DFT results

ilmenite sodium niobate
functional: optB86b-vdW
mean atomic volume: 12.8 Å³ per atom
observed: volume = 12.83 Å³/atom (diffraction)

KLaO<sub>2</sub> (P6<sub>3</sub>/mmc)
functional: r²SCAN
mean atomic volume: 18.7 Å³ per atom
observed: KLaO2 (R-3m): volume = 18.49 Å³/atom (diffraction)

BaLa<sub>2</sub>Pt<sub>3</sub>Sn<sub>3</sub> (R32)
functional: rev-vdW-DF2
mean atomic volume: 25.9 Å³ per atom

BeNaP (P6<sub>3</sub>/mmc)
functional: vdW-DF3-opt1
mean atomic volume: 16.9 Å³ per atom

CdPSeTl (R3m)
functional: GAM
mean atomic volume: 30.2 Å³ per atom

ordered InAs<sub>0.8</sub>Sb<sub>0.2</sub> (R3m), ε_[11-20] = -1.5%, uniaxial
functional: r²SCAN
mean atomic volume: 29.6 Å³ per atom

Br<sub>2</sub>Cl<sub>2</sub>HgNa<sub>2</sub> (Cmmm)
functional: SCAN
mean atomic volume: 26.4 Å³ per atom

O<sub>5</sub>SbV (P4/nmm)
functional: PET-OMat-S+D3(BJ) (machine-learned potential)
mean atomic volume: 13.6 Å³ per atom

ordered Ta<sub>0.5</sub>Nb<sub>0.5</sub>Mo<sub>3</sub> (P4/mmm), under biaxial strain of +2% in the (100) plane
functional: r2SCAN+SOC
mean atomic volume: 16.5 Å³ per atom

Ag<sub>2</sub>Te<sub>4</sub>ZnZr (I-4)
functional: r²SCAN
mean atomic volume: 32.3 Å³ per atom

Ba3SSe2 (P-3m1)
functional: MACE-MPA-0+D3(BJ) (machine-learned potential)
mean atomic volume: 34.9 Å³ per atom

AgAl<sub>2</sub>Co<sub>4</sub>Cu (Cmmm), under biaxial strain of +1.5% in the (001) plane
functional: PET-OMat-S (machine-learned potential)
mean atomic volume: 12.6 Å³ per atom

BeTe<sub>6</sub>Zn<sub>5</sub> (P3m1)
functional: HSE06
mean atomic volume: 27.9 Å³ per atom

B<sub>7</sub>NP<sub>6</sub> (I-4m2)
functional: HSE06
mean atomic volume: 10.7 Å³ per atom

Al<sub>4</sub>LaY (F-43m)
functional: SOGGA
mean atomic volume: 20.7 Å³ per atom

calcite-type GaBO3 (R-3c)
functional: PET-MAD-S 1.6 (machine-learned potential)
mean atomic volume: 8.6 Å³ per atom
observed: volume = 8.53 Å³/atom (100 K, diffraction)

tungsten oxytribromide (C2/m)
functional: vdW-DF-cx
mean atomic volume: 24.5 Å³ per atom

Ag<sub>3</sub>Pt (Pm-3m)
functional: HSE06
mean atomic volume: 16.8 Å³ per atom

GeSSeSn (R3m)
functional: r²SCAN
mean atomic volume: 24.6 Å³ per atom

Ti2LiSn (Cmmm)
functional: PET-OMat-S (machine-learned potential)
mean atomic volume: 17.4 Å³ per atom

Cs<sub>4</sub>LiNa<sub>3</sub>Se<sub>4</sub> (I-42m)
functional: PET-OMAD-S+D3(BJ) (machine-learned potential)
mean atomic volume: 29.4 Å³ per atom

Ba<sub>3</sub>O<sub>6</sub>Sc<sub>2</sub> (I4/mmm)
functional: PET-MAD-S 1.6 (machine-learned potential)
mean atomic volume: 16.8 Å³ per atom

Tl2Au2Se3S (Amm2), -1.2% uniaxial strain along [010]
functional: HSE06
mean atomic volume: 27.6 Å³ per atom

MgPt<sub>5</sub> (Cmmm), ε_[100] = -0.75%, uniaxial
functional: PET-OMAD-S (machine-learned potential)
mean atomic volume: 14.9 Å³ per atom

AgTi<sub>3</sub> (Pm-3n), under biaxial strain of -2% in the (001) plane
functional: HISS
mean atomic volume: 16.3 Å³ per atom
observed: unstrained AgTi3 (P4/mmm): volume = 17.31 Å³/atom (diffraction)

Cd<sub>4</sub>STe<sub>4</sub>Zn (R3m), under biaxial strain of -0.5% in the (11-20) plane
functional: Stillinger-Weber (force field)
mean atomic volume: 30.7 Å³ per atom

SrMgAl2 (R3m)
functional: optPBE-vdW
mean atomic volume: 27.6 Å³ per atom

Al<sub>4</sub>As<sub>2</sub>InP<sub>3</sub> (Imm2), under biaxial strain of -2.4% in the (001) plane
functional: HSE06
mean atomic volume: 21.8 Å³ per atom

Hg4S3Te (P-4m2)
functional: Stillinger-Weber (force field)
mean atomic volume: 27.0 Å³ per atom

Mg3Sc4Cu (P4/mmm)
functional: SOGGA11
mean atomic volume: 23.3 Å³ per atom

CdGa<sub>2</sub>O<sub>6</sub>Sn (P-3m1)
functional: r2SCAN+D3(BJ)
mean atomic volume: 12.0 Å³ per atom

half-Heusler CuMgBi (F-43m)
functional: LDA
mean atomic volume: 20.9 Å³ per atom